Computed values

We ran DFT (r2SCAN) on PdBe₃ intermetallic in I4/mmm, tetragonal and found that its ρ_calc is 5.60 g cm⁻³, its E_compound − E_competing phases is 72 meV/atom and its Fermi-level density of states is 0.21 per eV per atom.
When PdAsS in Pca21 is calculated with DFT (r2SCAN), the formation enthalpy is -0.40 eV per atom.
When the titanium molybdenum ruthenium boride Ti₄MoRuB₄ in P4/m, tetragonal is calculated with DFT (r2SCAN), the r2SCAN square-wire resistivity ρ (w = 8 nm, T = 300 K) is 17.2 μΩ-cm.
When FeF2 in Pbca is calculated with harmonic phonons (r2SCAN+U, with PBEsol+U's Born charges), the minimum Γ-point optical phonon frequency using r2SCAN with a Hubbard U correction (imaginary modes negative) is 82 1/cm, the r2SCAN+U wavenumber of the highest optical mode at Γ excluding the non-analytical term is 517 1/cm, the lowest phonon frequency at cell-doubling wave vectors (r2SCAN+U, negative if imaginary) is 45 1/cm, the r2SCAN+U most negative phonon frequency (0 if no imaginary modes) is 0 1/cm, the upper limit of the r²SCAN+U phonon spectrum is 519 1/cm and the mean phonon wavenumber at the r²SCAN+U level is 256 1/cm. As measured, FeF2 (P42/mnm) has a highest zone-centre phonon of 496 cm⁻¹ (polarized Raman scattering at room temperature).
When the zinc telluride ZnTe in P6₄22, hexagonal is calculated with r2SCAN+rVV10, the effective hole mass mh* along the direction of largest mass is 2.06 m₀, the splitting between the top two valence bands at the VBM is 0.57 eV, the minimum CB to CB+1 separation ΔE_min around the CBM is 1.53 eV and the minimum energy spacing between the highest and second-highest valence bands near the band edge is 0.39 eV. In experiments on ZnTe (F-43m), the hole mass is 0.6 m_e (300 K).
We ran hybrid DFT (HSE06) on the magnesium platinum iodide MgPtI₆ in R-3, rhombohedral and found that its theoretical smallest valence-to-conduction band separation at the same k-point is 1.29 eV.
When KS2Cl7 in P-1 is calculated with DFT (r2SCAN), the net magnetic moment μ is 0.00 μB/atom.
We ran r2SCAN+rVV10 on ferruccite (NaBF₄) in Cmcm, orthorhombic and found that its frequency of the softest optical mode at the Brillouin-zone center is 39 1/cm and its maximum zone-center phonon frequency with LO-TO splitting is 1187 1/cm.
We ran an independent-particle absorption spectrum (r2SCAN, shifted to HSE06's gap) on K5InB6O12 in C2 and found that its optical birefringence at 589 nm is 0.097, its index of refraction n for 589 nm light is 1.67 and its theoretical absorption onset offset E_onset − Eg is 0.00 eV.
When KGaTe2 in I-42d is calculated with at 1550 nm, r2SCAN carried to HSE06's gap by Miller's rule, the NLO coefficient d at 1550 nm for parallel fundamental and second-harmonic polarizations in the optimum orientation is 40.84 pm/V, the Kurtz–Perry effective NLO coefficient dKP at a fundamental wavelength of 1550 nm is 29.89 pm/V, the phase-matched figure of merit d_eff²/n³ at 1550 nm is 0.00 pm²/V² and the maximum phase-matched d_eff at 1550 nm is 0.00 pm/V.
When LiMgPdAl intermetallic in P4/nmm, tetragonal is calculated with DFT (r2SCAN), the bulk resistivity at room temperature is 7.2 μΩ-cm.
We ran DFT (r2SCAN) on Nb₅Pt₃ intermetallic in Pmn2₁, orthorhombic and found that its net magnetic moment μ is 0.00 μB/atom.
When the lanthanum cobalt nitride LaCoN in P4₂/mmc, tetragonal is calculated with DFT (r2SCAN), the net magnetic moment μ is 0.00 μB/atom.
When ordered K₀.₇₅Li₀.₂₅I in R3m, rhombohedral is calculated with r2SCAN+rVV10, the theoretical band gap Eg is 4.51 eV.
We ran r2SCAN+rVV10 on permingeatite (Cu₃SbSe₄) and found that its ρ_calc is 5.85 g cm⁻³, its E_compound − E_competing phases is -5 meV/atom, its energy of cohesion is 3.47 eV per atom and its Fermi-level density of states is 0.23 per eV per atom. In the lab, Cu3SbSe4 (I-42m) shows a density of 6 g/cm³ (298 K, pycnometric).
We ran r2SCAN+rVV10, from the Fermi surface on MgIr3B4 in P63/m and found that its average Drude plasma frequency is 2.93 eV.
When TlLu(SO₄)₂ in P-3, trigonal is calculated with DFT (r2SCAN), the electronic dielectric constant is 2.80.
When CaLa2O3Te in C2/m is calculated with DFT (r2SCAN), the ρ_calc is 5.52 g cm⁻³, the E_compound − E_competing phases is 76 meV/atom and the energy of cohesion is 6.17 eV per atom.
We ran DFT-PBEsol on the ruthenium oxide RuO₂ in P4₂/mnm, tetragonal and found that its net magnetic moment μ is 0.00 μB/atom.
We ran DFT (r2SCAN) on the barium magnesium germanide BaMg₉Ge₂ in P6/mmm, hexagonal and found that its V/N is 25.3 Å^3/atom.
When the cadmium thorium selenide CdThSe₃ in Cmcm, orthorhombic is calculated with hybrid DFT (HSE06), the theoretical smallest valence-to-conduction band separation at the same k-point is 1.64 eV.
When the iridium aluminum silicide IrAlSi in F-43m, cubic is calculated with r2SCAN, for the best-conducting or the mean polarisation, the first plasmon energy Ep (best-conducting or mean polarisation) is 21.21 eV.
When K₃Au₂(CN)₂ in C2/m, monoclinic is calculated with r2SCAN, from the Fermi surface, the average Drude plasma frequency is 2.63 eV.
We ran DFT (r2SCAN) on CaNi2Pt3 in P6/mmm and found that its net magnetic moment μ is 0.00 μB/atom.